DFT results

TeO2 (tellurium(IV) oxide) (P21/c, no. 14)
functional: DFT-PBEsol
atomic volume: 15.3 Å³ per atom
measured: TeO2 (P41212): volume 14.70 Å³/atom (diffraction)

TbNiIn2 intermetallic (Cmcm, no. 63)
functional: DFT-r2SCAN
atomic volume: 20.6 Å³ per atom

BaYCuS3 (Cmcm)
functional: DFT-HSE06
atomic volume: 23.2 Å³ per atom

ordered Ba0.5Ca0.5Mg2Bi2 (P2/m, no. 10)
functional: r2SCAN+rVV10
atomic volume: 31.8 Å³ per atom

K2ZnSiO4 (I-4, no. 82)
functional: DFT-r2SCAN
atomic volume: 14.4 Å³ per atom

CeRuSi3 (cerium ruthenium silicide) (I4mm, no. 107)
functional: DFT-r2SCAN
atomic volume: 17.5 Å³ per atom

LaHoO2Te (P4/nmm, no. 129)
functional: DFT-r2SCAN
atomic volume: 20.6 Å³ per atom

V3Ga2Al7 intermetallic (Fmmm, no. 69)
functional: DFT-r2SCAN
atomic volume: 14.4 Å³ per atom

LiCrSn2Se6 (lithium chromium tin selenide) (P-31m, no. 162)
functional: r2SCAN+rVV10
atomic volume: 23.9 Å³ per atom

Rh2ZnH2 (Imm2)
functional: DFT-PBEsol
atomic volume: 9.0 Å³ per atom

Ba3MgGa5 (R32)
functional: DFT-r2SCAN
atomic volume: 30.3 Å³ per atom

Y10C4I11 (C2/m, no. 12)
functional: r2SCAN+rVV10
atomic volume: 28.4 Å³ per atom

KAuCdPo2 (I-4m2, no. 119)
functional: r2SCAN+rVV10
atomic volume: 31.5 Å³ per atom

K2NiH2 (Fdd2)
functional: DFT-r2SCAN
atomic volume: 22.2 Å³ per atom

ordered Ba1.5Sr0.5Ir (P-3m1, no. 164)
functional: DFT-r2SCAN
atomic volume: 43.2 Å³ per atom

CaAuBi intermetallic (F-43m, no. 216)
functional: DFT-r2SCAN
atomic volume: 27.4 Å³ per atom
measured: volume 26.80 Å³/atom (diffraction)

KCu2S2 (potassium copper sulfide) (Pnnm, no. 58)
functional: rev-vdW-DF2
atomic volume: 19.8 Å³ per atom

AgAlSiTe4 (Pc, no. 7)
functional: DFT-r2SCAN
atomic volume: 31.8 Å³ per atom

KNa2AgO2 (Pnnm)
functional: DFT-r2SCAN
atomic volume: 18.0 Å³ per atom

orthorhombic OsB2 (Pmmn)
functional: DFT-r2SCAN
atomic volume: 9.2 Å³ per atom
measured: volume 9.18 Å³/atom (diffraction)

Zr2BN (Cmcm, no. 63)
functional: r2SCAN+rVV10
atomic volume: 12.8 Å³ per atom

BaSnN2 (barium tin nitride) (R-3m, no. 166)
functional: r2SCAN+rVV10
atomic volume: 15.8 Å³ per atom

Co3Cu2Be2Al2 intermetallic (I4mm, no. 107)
functional: DFT-r2SCAN
atomic volume: 10.3 Å³ per atom

PbBrCl3 (P21/m, no. 11)
functional: r2SCAN+rVV10
atomic volume: 30.7 Å³ per atom

Na4Sn3F10 (sodium tin fluoride) (C2/c, no. 15)
functional: DFT-r2SCAN
atomic volume: 17.2 Å³ per atom
measured: volume 18.19 Å³/atom (diffraction)

Mg3Pt4Sb4 (magnesium platinum antimonide) (P-43m, no. 215)
functional: DFT-r2SCAN
atomic volume: 22.0 Å³ per atom

dilithium tungstate-II
functional: DFT-r2SCAN
atomic volume: 10.7 Å³ per atom
measured: volume 10.73 Å³/atom (diffraction)

Zn2P2S6 (zinc hexathiohypodiphosphate) (C2/m, no. 12)
functional: r2SCAN+rVV10
atomic volume: 19.8 Å³ per atom

Ca3InAs3 (calcium indium arsenide) (Cm, no. 8)
functional: BEEF-vdW
atomic volume: 26.9 Å³ per atom

V2OBr4 (C2/m)
functional: r2SCAN+rVV10
atomic volume: 23.2 Å³ per atom

anti-Ruddlesden–Popper Ba4As2O (I4/mmm, no. 139)
functional: r2SCAN+rVV10
atomic volume: 32.5 Å³ per atom

AsP7 (Cm, no. 8)
functional: rev-vdW-DF2
atomic volume: 19.6 Å³ per atom